{"compound": "MgGeO3 (magnesium metagermanate)", "space_group": "R3", "system": "ε_biax = -3.6% in the (0001) plane, all other strains zero", "expt.": "unstrained MgGeO3 (Pbca): optical gap 5.68 eV (polycrystal, 295 K, diffuse reflectance)", "method": "HSE06 hybrid DFT", "theoretical smallest direct gap [eV]": 5.431, "energy relative to the unstrained cell [meV/atom]": 45.02, "mean in-plane stress, positive in tension [GPa]": -22.30}